Computed values

Task: estimate the r2SCAN+rVV10 result for Rb$_{2}$FeIO$_{6}$ (Fm$\bar{3}$m).
Answer: net spin moment 0.00 μB per atom

Q: What does r²SCAN give for AlBP2O8 (C2)?
A: The net spin moment is 0.00 μB per atom.

Task: estimate the r2SCAN+rVV10 result for NbVO$_{4}$ (I$\bar{4}$).
Answer: net spin moment 0.33 μB per atom

Q: What does r2SCAN+rVV10 give for MgZr$_{2}$N$_{2}$Cl$_{4}$ (P$\bar{3}$m1)?
A: The net spin moment is 0.00 μB per atom.

Task: estimate the GGA-PBE result for HfRu$_{2}$P$_{2}$ (I4/mmm).
Answer: net spin moment 0.00 μB per atom

Q: What does r²SCAN give for Sc2VReC4 (P-6m2)?
A: The net spin moment is 0.00 μB per atom.

Q: What does r²SCAN give for NbRhIr (Pnma)?
A: The net spin moment is 0.00 μB per atom.

Task: estimate the r2SCAN+U result for NaCrTcO$_{4}$ (P1).
Answer: net spin moment 0.00 μB per atom

Q: What does r²SCAN give for Cs$_{2}$Ag$_{2}$F$_{9}$ (I4/m)?
A: The net spin moment is 0.08 μB per atom.

Q: What does r²SCAN give for BaHgPb (P-3m1)?
A: The net spin moment is 0.00 μB per atom.

Task: estimate the r2SCAN+rVV10 result for Cs$_{2}$GdAlTe$_{4}$ (I$\bar{4}$2m) (remark: the magnetic order is undecided).
Answer: net spin moment 0.88 μB per atom

Task: estimate the r2SCAN+rVV10 result for Sb (Pm$\bar{3}$m).
Answer: net spin moment 0.00 μB per atom

Task: estimate the r2SCAN+rVV10 result for Rb$_{2}$PbSnO$_{3}$ (R3m).
Answer: net spin moment 0.00 μB per atom

Task: estimate the r²SCAN result for SrFeO3 (R-3m).
Answer: net spin moment 0.70 μB per atom
When SrFeO3 (Pm-3m) is measured, the saturation moment per atom is 0.7 μB (in a saturating field, 4 K, pulsed-field magnetization along [111]).

Task: estimate the r²SCAN result for LaPtBeH (P4/nmm).
Answer: net spin moment 0.00 μB per atom

Q: What does r2SCAN+rVV10 give for AcBe2F7 (Cm)?
A: The net spin moment is 0.00 μB per atom.

Task: estimate the r²SCAN result for KMnO₂ (Pmc2₁).
Answer: net spin moment 0.00 μB per atom

Task: estimate the r²SCAN result for AgF (R$\bar{3}$m).
Answer: net spin moment 0.00 μB per atom

Task: estimate the r²SCAN result for FeNi$_{3}$B$_{5}$ (Cmcm).
Answer: net spin moment 0.00 μB per atom

Q: What does r2SCAN+rVV10 give for Hf$_{2}$PTe$_{2}$ (P$\bar{3}$m1)?
A: The net spin moment is 0.00 μB per atom.

Q: What does HSE give for Li$_{2}$CrO$_{3}$ (Fddd)?
A: The net spin moment is 0.00 μB per atom.

Task: estimate the r²SCAN result for Li$_{4}$Ba$_{3}$Cu$_{2}$S$_{6}$ (I4/mmm).
Answer: net spin moment 0.00 μB per atom

Q: What does vdW-DF3-opt2 give for NaBaSb (P-62m)?
A: The net spin moment is 0.00 μB per atom.

Task: estimate the r²SCAN result for HgReF6 (P4/m).
Answer: net spin moment 0.00 μB per atom